Measurements on Mo0.5W0.5Se2 (monolayer, P63/mmc) find an optical gap of 1.65 eV (monolayer, 12 K, photoluminescence). Calculations on WMoSe4 [Pmmn] (-3% uniaxial strain along [001]) with PBE0 yield a calculated band-gap energy of 2.0 eV.
With LDA, we obtain for cadmium metastannate (CdSnO3) [C2/m] (remark: without LO-TO splitting) a highest optical phonon frequency at Γ of 705 1/cm.
With PBE+D3(BJ), we obtain for SnSSe [C2/m] a ΔEf of -0.5 eV atom⁻¹.
With PBE+D3(BJ), we obtain for ZrPCl [P3m1] (+1.6% biaxial strain in the (0001) plane, other dimensions held) (remark: without LO-TO splitting) a highest optical phonon frequency at Γ of 345 1/cm.
As measured, LiInO2 (I41/amd) has an optical gap of 4.0 eV (from a Tauc plot, at an unstated temperature, by diffuse reflectance, on a powder). Calculations on tetragonal lithium indium oxide (+2.4% biaxial strain in the (001) plane) with PBE yield a calculated band-gap energy of 1.8 eV.
Calculations on CaIn2 [P63/mmc] (+0.5% biaxial strain in the (10-10) plane) with PBEsol yield a mean atomic volume of 26 A^3/atom.
With PBE, we obtain for double perovskite cesium silver antimony chloride (-3% uniaxial strain along [001], other dimensions held) a nearest-neighbor distance averaged over all atoms of 2.871 Å, a d_min(Sb–first shell) of 2.647 Å and a maximum first-shell bond length around antimony of 2.668 Å.
With HSE06, we obtain for ZrWAg2S4 [P3m1] (at 1 GPa) a calculated band-gap energy of 0.0 eV.
With MACE-MPA-0 (machine-learned potential), we obtain for CaCdCo4O8 [F-43m] (at 5 GPa) a mean atomic volume of 11 A^3/atom.
Calculations on ZrTi3V2N6 [Pmm2] with PBEsol yield a maximum first-shell bond length around nitrogen of 2.218 Å.
With PBEsol, we obtain for LiSrGaP2 [I-4m2] (on the lattice of LiBaGaP2) a calculated band-gap energy of 0.8 eV.
With PBE, we obtain for cubic perovskite lead titanate (started as Pmmm) a relative energy E_rel (reference: P4mm structure) of 38.23 meV atom⁻¹.
With r2SCAN, we obtain for Ti2SnO6 [C2] (+2% biaxial strain in the (001) plane, other dimensions held) (remark: doubtful) a hole effective mass (harmonic mean over directions) of 4.554 m0.
Calculations on CsGeI2Br [P4/mmm] with PBEsol yield a ΔEf of -1.1 eV atom⁻¹.
With r2SCAN+D3(BJ), we obtain for AuAgGa2 [Fm-3m] (at 6 GPa) an electronic density of states near the Fermi level (within about 0.2 eV) of 0.352 states/eV per atom and a ⟨vF⟩ of 11.60 10⁵ m/s.
With PBE, we obtain for Cu2BiSbS4 [P21/m] (+2.4% uniaxial strain along [010]) a lattice parameter a of 6.197 Å, a lattice parameter b of 3.988 Å, a unit cell dimension c of 14.31 Å, a D_calc of 5.504 g cm⁻³, a nearest-neighbor distance averaged over all atoms of 2.375 Å and a d_min(Bi–first shell) of 2.591 Å.
With WC, we obtain for LuS [F-43m] an electronic density of states near the Fermi level (within about 0.2 eV) of 0.507 states/eV per atom and a ⟨vF⟩ of 5.888 10⁵ m/s.
In the lab, LaAs (Fm-3m) shows a volume of 28.72 Å³/atom (diffraction). With PET-OMAD-S (machine-learned potential), we obtain for rock-salt LaAs [Fm-3m] a mean atomic volume of 29 A^3/atom.
With PBEsol, we obtain for Cs6AuCuO2 [P-6m2] (+1% biaxial strain in the (0001) plane, other dimensions held) (remark: doubtful) an average in-plane normal stress (+ tensile, − compressive) of 0.281 GPa.
Calculations on HfZrCl8 [P2] (+0.5% biaxial strain in the (001) plane) with optB88-vdW yield a mean atomic volume of 27 A^3/atom.
Calculations on a two-dimensional (2D) nanosheet of Ga2Sb2SeS2Te3 with PBE yield an electron work function of 5.0 eV.
With LDA, we obtain for Hg5STe4 [R3m] (on the lattice of Cd5STe4) (remark: doubtful) an electronic density of states near the Fermi level (within about 0.2 eV) of 0.055 states/eV per atom.
Calculations on RbLi2CuS2 [P-6m2] with SevenNet-0 (machine-learned potential) yield a min. optical phonon freq. at Γ (imag. as negative) of -218.8 1/cm.
With PBE, we obtain for CdHgBe2S4 [P3m1] (remark: doubtful) a one-third of the trace of the high-frequency dielectric tensor of 6.481 and a direction-averaged n(0) of 2.546.